Simulation summary

## ordered Hf0.5Zr0.5N (space group No. 5)
SevenNet-l3i5 (machine-learned potential) results
volume: 12.0 Å³ per atom

## InN2Y (space group No. 123)
PBEsol results
Fermi-level density of states: 0.018 states/eV per atom
Hill-averaged shear modulus GH: 107.9 GPa
polycrystalline Young's modulus (Hill): 266.1 GPa
C11: 321.1 GPa
C12: 79.60 GPa
C13: 98.80 GPa

## ordered AlAs0.2Sb0.8 (space group No. 160), -2% (0001) biaxial strain
PBEsol results
strain energy: 8.738 meV/atom
average in-plane stress (tensile positive): -2.531 GPa

## ScBa2TaO6 (space group Pmm2)
r2SCAN results
calculated energy band gap: 1.56 eV
experimental value: ScBa2TaO6 (Fm-3m): band gap = 4.66 eV (powder, diffuse reflectance)